| formula | space group | system | functional | remark | result | experimental value |
|---|---|---|---|---|---|---|
| monoclinic Li2Ga2Se3S | C2 | - | HSE06 | - | theoretical band-gap energy 3.4 eV | - |
| Rb3LuBr6 | R-3 | - | PET-OMat-S+D3(BJ) (machine-learned potential) | - | E_f -2.1 eV atom⁻¹ | - |
| trigonal Ga3AsBi2 | P3m1 | - | PBEsol | - | DOS within ~0.2 eV of EF 0.124 states/eV per atom | - |
| tetragonal LiBeP | P4/nmm | [001] axis strained uniaxially by +1.5% | PET-OMAD-S (machine-learned potential) | - | volume per atom 13 Å³ per atom | unstrained LiBeP (P4/nmm): volume = 13.15 Å³/atom (diffraction) |
| monoclinic BaRuCdH6 | Cm | - | PBEsol | - | incompressibility 52 GPa | - |
| tetragonal Ag2MgSiTe4 | I-42m | - | PBEsol | - | mh* (harmonic average over directions) 0.197 m_e; polycrystalline shear modulus in the Voigt-Reuss-Hill approximation 13.90 GPa; VRH Young's modulus 37.91 GPa; second-order elastic constant C11 58.85 GPa; second-order elastic constant C12 41.57 GPa | - |
| In2O3 | C2/m | +3% uniaxial strain along [100] | r2SCAN+D4 | - | theoretical smallest valence-to-conduction band gap at the same k-point 1.367 eV | unstrained In2O3 (cubic, Ia-3): band gap = 2.8 eV (direct) |
| hexagonal ditungsten nitride (W2N) | P6_3/mmc | - | LDA | - | DOS within ~0.2 eV of EF 0.627 states/eV per atom | - |
| SnZn4Se2Te3 | R3m | - | PET-OMAD-S (machine-learned potential) | without LO-TO splitting | maximum zone-center phonon frequency (no LO-TO splitting) 211 cm⁻¹ | - |
| MgCd2Zn3O6 | R3 | - | HSE06 | - | electron effective mass m* 0.25 m_e | - |
| NbTe2H | R3m | - | r2SCAN+rVV10 | - | theoretical band-gap energy 1.1 eV | - |
| tetragonal BeAg2TiO4 | I-42m | - | HSE06 | - | theoretical band-gap energy 2.8 eV | - |
| monoclinic BaSrBi2O2Se3 | Cm | - | MACE-MPA-0 (machine-learned potential) | - | volume per atom 27 Å³ per atom | - |
| MgHgZn2Te2Se2 | C2 | - | AM05 | - | E_f -0.5 eV atom⁻¹ | - |
| CdSe | P63/mmc | - | PET-OMat-S (machine-learned potential) | - | E − EZB 178.2 meV/atom | - |
| tetragonal GaAl2P2As | I-4m2 | (001) in-plane biaxial strain of +3% | PBEsol | - | energy difference ΔE with respect to the unstrained lattice 13.77 meV/atom; mean in-plane stress σ∥ (positive = tensile) 3.380 GPa | - |
| monoclinic Ag2H6As2IBr | Pm | - | r2SCAN | - | mean As-site bond distance (CN = 3) 1.504 Å | - |
| trigonal Ga2AlAs3 | P3m1 | - | r2SCAN | - | volume per atom 23 Å³ per atom | - |
| tetragonal ZrAgGa2 | P4/mmm | - | HSE06 | - | theoretical band-gap energy 0.0 eV | - |
| cubic NiAgTe | F-43m | - | PBEsol | - | incompressibility 106 GPa | - |
| tetragonal ZrRhCuSi2 | I-4m2 | - | HSE06 | - | DOS within ~0.2 eV of EF 0.331 states/eV per atom | - |
| orthorhombic In2Al2NSb3 | Pmm2 | - | LDA | - | E_f 0.0 eV atom⁻¹ | - |
| monoclinic SnMoS4 | Cm | (100) in-plane biaxial strain of +1.5% | r2SCAN+rVV10 | without LO-TO splitting | maximum zone-center phonon frequency (no LO-TO splitting) 380 cm⁻¹ | - |
| HfSi4C5 | P3m1 | - | HSE06 | doubtful: it includes the strain energy of another functional's geometry | E_f -0.2 eV atom⁻¹ | - |
| orthorhombic Sc4As3Se | Cmmm | - | MACE-MPA-0 (machine-learned potential) | - | wavenumber of the lowest-lying optical phonon at the Brillouin zone centre (negative if imaginary) 92.10 cm⁻¹ | - |
| alpha-SrSiO3 | C2/c | +1.2% biaxial strain in the (001) plane | PBEsol | - | energy difference ΔE with respect to the unstrained lattice 1.358 meV/atom; mean in-plane stress σ∥ (positive = tensile) 1.214 GPa | - |
| rhombohedral Sc2ZnO4 | R3m | - | r2SCAN+D3(BJ) | - | electron effective mass m* 0.79 m_e | - |
| monoclinic Sr2Li2HfSe5 | C2/m | - | HSE06 | - | mean separation ⟨d⟩ between strontium and its 7 closest neighbors 3.184 Å | - |
| orthorhombic TaRuZnNi | Pmmm | - | PBEsol | - | volume per atom 14 Å³ per atom | - |
| rhombohedral Ag2InSnSb2 | R3m | - | PBEsol | - | second-order elastic constant C33 65.70 GPa; second-order elastic constant C44 9.93 GPa; ν (Hill average) 0.444; longitudinal acoustic velocity (polycrystalline average) 3.152 km s⁻¹; S-wave velocity of the polycrystalline material 1.003 km s⁻¹; elastic Debye temperature θD 116.3 K | - |
| CuGePTe | R3m | - | PBEsol | - | DOS within ~0.2 eV of EF 0.331 states/eV per atom; mean Fermi speed 4.397 10⁵ m/s; polycrystalline shear modulus in the Voigt-Reuss-Hill approximation 14.66 GPa; VRH Young's modulus 41.03 GPa; second-order elastic constant C11 81.00 GPa; second-order elastic constant C12 69.89 GPa | - |
| Li2HgSiSe2Te2 | Fmm2 | - | r2SCAN | - | theoretical band-gap energy 0.9 eV | - |